DFT-PBEsol predicts that In2KCsO2 [Cm] (remark: without LO-TO splitting) has an ω_max(Γ) of 378 cm⁻¹.
MS-PBEl gives Hf2ScMgN [P4/mmm] a cell volume per atom of 17.9 Å³ per atom.
DFT-PBEsol gives AgZnScY [F-43m] an E_form of -0.32 eV/atom.
In experiments on unstrained YVO4 (I41/amd), the highest zone-centre phonon is 891 cm⁻¹ (powder, FT-Raman). DFT-r2SCAN predicts that YVO4 [I41/amd] (-1.5% biaxial strain in the (001) plane) (remark: without LO-TO splitting) has an ω_max(Γ) of 933 cm⁻¹.
MACE-MPA-0 (machine-learned potential) predicts that Cu2InNi [I-4m2] has an E_form of -0.02 eV/atom.
Measurements on AgGaS2 (I-42d) find a shear modulus of 19 GPa, a Young's modulus of 52 GPa, a C11 of 87.9 GPa (tetragonal, single crystal, 298 K), a C12 of 58.4 GPa (chalcopyrite, Brillouin scattering), a C13 of 59.2 GPa (chalcopyrite, Brillouin scattering) and a C33 of 75.8 GPa (tetragonal, single crystal, 298 K). PET-OMAD-S (machine-learned potential) gives chalcopyrite AgGaS2 [I-42d] a VRH shear modulus G of 20.23 GPa, a polycrystalline Young's modulus (Hill) of 55.24 GPa, an elastic modulus C11 of 88.95 GPa, an elastic modulus C12 of 64.01 GPa, an elastic modulus C13 of 58.10 GPa and an elastic modulus C33 of 80.43 GPa.
DFT-r2SCAN gives AgZnVSO3 [P1] (remark: without LO-TO splitting) an ω_max(Γ) of 869 cm⁻¹.
rVV10 gives Sb2S2Se [R-3m] an E_form of -0.30 eV/atom.
SCAN+rVV10 predicts that Ti2HgZnO6 [R3] (uniaxially strained by +1.2% along [0001]) has an E_strain of 0.707 meV/atom and an axial stress under uniaxial loading (tensile positive) of 1.948 GPa.
DFT-r2SCAN predicts that ordered Rb2S0.5Se0.5 [R-3m] has an E_form of -1.24 eV/atom.
DFT-PBEsol predicts that In5PAs2Sb2 [Imm2] (sheared by +3.6% between the [100] and [001] axes) has an E_strain of 3.888 meV/atom and a shear stress of 1.157 GPa.
MACE-MPA-0 (machine-learned potential) predicts that MoV2Si2 [P4/mbm] has a lowest ω_opt(Γ) (< 0 if imaginary) of 122.7 cm⁻¹.
DFT-PBEsol gives Ag2MgGeS4 [P-42m] a VRH shear modulus G of 17.78 GPa, a polycrystalline Young's modulus (Hill) of 48.93 GPa, an elastic modulus C11 of 80.11 GPa, an elastic modulus C12 of 59.25 GPa and an elastic modulus C13 of 57.79 GPa.
DFT-r2SCAN predicts that Cu2NiSc3 [Cmmm] (pressure: 6 GPa) has a lowest ω_opt(Γ) (< 0 if imaginary) of 46.68 cm⁻¹.
HSE06+D3(BJ) predicts that HfTe2S [P21/m] has an E_form of -1.01 eV/atom.
B1WC gives PtSO4 [I-4] a calculated band-gap energy of 3.17 eV.